CsBaAu3 in Pm-3m / DFT-HSE06 / calculated band gap 2.12 eV
MnNi4P in Cmcm / DFT-r2SCAN / calculated band gap 0.00 eV
tetragonal AlCdLiP₂ in P4̄m2 / DFT-HSE06 / calculated band gap 1.73 eV
tetragonal Cu₂NaO₄Si in I4̄2m / DFT-r2SCAN / calculated band gap 0.00 eV
tetragonal KS₂V in I4̄2d / DFT-PBE / calculated band gap 0.00 eV
tetragonal BLi₂NNi in P4/nmm / DFT-PBE / calculated band gap 0.00 eV
rhombohedral As₃RbZn₄ in R3̄m / DFT-HSE06 / calculated band gap 0.64 eV [experiment: As3RbZn4 (P4/mmm): band gap = 0.58 eV (polycrystal, Arrhenius fit of intrinsic resistivity above 595 K)]
cubic CrLaO₃ in Im3̄ / r²SCAN+U / calculated band gap 2.94 eV [experiment: CrLaO3 (orthorhombic, Pnma): optical gap = 3.4 eV (optical measurement)]